According to hybrid DFT (HSE06), InSn (space group Fddd, No. 70) has a mean density of states in a window of roughly ±0.4 eV centred on E_F of 0.442 states/eV per atom.
According to DFT-PBEsol, Ti3Ag (space group P4/mmm) has a mean density of states in a window of roughly ±0.2 eV centred on E_F of 1.028 states/eV per atom and a mean carrier speed at the Fermi energy of 1.994 10⁵ m/s.
According to hybrid DFT (HSE06), ordered LiBeP0.5Sb0.5 (space group P4mm, No. 99) has a calculated electronic band gap of 1.17 eV.
According to DFT (r2SCAN), ordered MgS0.5Se0.5 (space group R-3m, No. 166) ((0001) biaxial strain, ε = +0.5%) has a V/N of 19.1 Å³/atom.
At the DFT-PBEsol level, SrCo2As2 (space group I4/mmm, No. 139) shows a lowest optical-branch frequency at the BZ center (negative for an imaginary mode) of 117.7 1/cm.
According to PET-OMat-S (machine-learned potential), ordered HfSn0.5Ge0.5O4 (space group Cmm2, No. 35) has a modulus of rigidity (Hill average) of 97.38 GPa, an aggregate Young's modulus Y (VRH) of 250.8 GPa, a polycrystalline Poisson's ratio ν (Hill average) of 0.288, a longitudinal sound velocity v_l (polycrystalline) of 6.454 km s⁻¹, a polycrystalline transverse sound velocity of 3.524 km s⁻¹ and a Debye temperature from elastic wave velocities of 512.0 K.
According to AM05, Ta3VC2Si2 (space group Pm) (remark: doubtful: the average over energy may be far from the value at the Fermi level itself, and can even change the other way) has a mean density of states in a window of roughly ±0.2 eV centred on E_F of 0.495 states/eV per atom.
At the SevenNet-0 (machine-learned potential) level, LaRhP (space group P6_3/mmc, No. 194) shows a ΔE_f of -1.27 eV atom⁻¹.
According to DD-RSH-CAM, Cs2SrCdCl6 (space group Fm-3m, No. 225) has a calculated electronic band gap of 7.49 eV.
According to PET-OMat-S+D3(BJ) (machine-learned potential), MgVI4 (space group R-3m, No. 166) ([11-20] axis strained uniaxially by +1.2%) has a V/N of 32.4 Å³/atom.
At the optB88-vdW level, Al2Ga3P3Se3 (space group Pm, No. 6) (remark: doubtful: it includes the strain energy of another functional's geometry) shows a Ga5P3Se3–Al5P3Se3 mixing energy (Pmm2 endmembers as reference) of -3.882 meV per atom.
According to WC, WAu2 (space group Immm) (remark: doubtful) has a mean density of states in a window of roughly ±0.2 eV centred on E_F of 1.140 states/eV per atom and a mean carrier speed at the Fermi energy of 3.028 10⁵ m/s.
At the hybrid DFT (HSE06) level, cubic Laves phase NbCo2 ([111] axis strained uniaxially by +3%) shows a lowest optical-branch frequency at the BZ center (negative for an imaginary mode) of -110.7 1/cm.
At the rVV10 level, HfPt3S8 (space group P-3m1, No. 164) ((0001) biaxial strain, ε = +3%) shows a lowest optical-branch frequency at the BZ center (negative for an imaginary mode) of 22.77 1/cm.
At the optB86b-vdW level, ordered W0.5Mo0.5C (space group P-6, No. 174) shows a V/N of 11.1 Å³/atom.
At the WC level, Fe2Pd3Ni (space group C2/m, No. 12) shows a mean density of states in a window of roughly ±0.2 eV centred on E_F of 0.912 states/eV per atom, a spin polarisation near the Fermi level of -67.97 % and a maximum atom-resolved spin moment of 3.039 μ_B.
At the SOGGA level, Li2BaMg2Ga2 (space group R-3m, No. 166) shows a ΔE_f of -0.21 eV atom⁻¹.
When unstrained GeTe (Fm-3m) is measured, the volume is 27.27 Å³/atom (diffraction). According to WC, α-GeTe (space group R3m) (+1% uniaxial strain along [1-100]) has a V/N of 26.3 Å³/atom.
At the rVV10 level, MoSe2 (space group R-3m) shows a mean density of states in a window of roughly ±0.2 eV centred on E_F of 0.372 states/eV per atom and a mean carrier speed at the Fermi energy of 3.426 10⁵ m/s.
According to DFT (r2SCAN), YNiZn4 (space group R3m, No. 160) has a lowest optical-branch frequency at the BZ center (negative for an imaginary mode) of 76.89 1/cm.
Experimentally, unstrained V2O5 (Pmmn) has a band gap of 2.2 eV. At the HSE06+D3(BJ) level, β-divanadium pentoxide (space group P2_1/m, No. 11) ((001) biaxial strain, ε = -1.2%) shows a calculated electronic band gap of 3.12 eV.
At the PET-OMAD-S (machine-learned potential) level, VNbAs2P2 (space group Cm, No. 8) shows a ΔE_f of -0.60 eV atom⁻¹.
According to r²SCAN+rVV10, Lu7InO12 (space group Pm, No. 6) has a calculated electronic band gap of 2.95 eV.
At the DFT (r2SCAN) level, ordered W0.625Mo0.375 (space group Im-3m, No. 229) (in the unit cell of Ta5Mo3) shows an e-ph coupling constant of 0.350 and an electron MFP at 300 K of 12.43 nm.
According to DFT-PBEsol, Hf2Zr4B3C (space group C2, No. 5) (remark: without LO-TO splitting) has a top zone-centre optical mode of 587 1/cm.
At the PBEsol on HSE06 bands with spin–orbit coupling level, LiYAuGa (space group F-43m, No. 216) shows an electron mobility (directional average, 300 K) of 123.1 cm2/V·s and a Tr(μ_h)/3 at T = 300 K of 270.7 cm2/V·s.
At the optPBE-vdW level, NaMg2GaO4 (space group I-42m) shows an effective mass of electrons of 0.35 m0.
As measured, SiSe2 (bulk chain structure of edge-sharing tetrahedra, Ibam) at ambient pressure has a highest zone-centre phonon of 515 cm⁻¹ (Raman). At the rVV10 level, SiSe2 (silicon(IV) selenide) (space group Ibam, No. 72) (at a pressure of 2 GPa) (remark: without LO-TO splitting) shows a top zone-centre optical mode of 473 1/cm.
At the PET-MAD-S 1.6 (machine-learned potential) level, CsLiCdS2 (space group P3m1) shows a modulus of rigidity (Hill average) of 19.63 GPa, an aggregate Young's modulus Y (VRH) of 49.54 GPa, a C11 of 58.57 GPa, a C12 of 22.57 GPa, a C13 of 19.84 GPa and a C33 of 70.83 GPa.
At the DFT (r2SCAN) level, Mg2CdO3 (space group I4/mmm, No. 139) shows a V/N of 10.9 Å³/atom.
At the DFT (r2SCAN) level, HfRuNiSi2 (space group I-4m2, No. 119) shows a lowest optical-branch frequency at the BZ center (negative for an imaginary mode) of 114.0 1/cm.
According to r²SCAN+rVV10, Ba2CoIn (space group R3m, No. 160) has a V/N of 38.9 Å³/atom.